Simulation summary

Task: estimate the LDA result for FeBC (space group #187).
Answer: net moment 0.88 μB/atom

Q: What does AM05 give for MnPd2Sb (space group #123) (opposite spins on successive (001) layers)?
A: The net moment is 0.00 μB/atom.
Experimentally, MnPd2Sb (Fm-3m) has a net moment of 1.1 μB/atom.

Q: What does PBE give for Mg3CdZn2O6 (space group #8) ((001) plane strained biaxially by -1%)?
A: The energy relative to the unstrained cell is 1.277 meV/atom and the mean in-plane stress, positive in tension is -1.559 GPa.

Q: What does r2SCAN give for V6SiAs (space group #200) (-1% uniaxial strain parallel to [001])?
A: The density of states within about 0.2 eV of the Fermi level is 0.955 states/eV per atom, the energy relative to the unstrained cell is 1.059 meV/atom and the uniaxial stress, positive in tension is -2.816 GPa.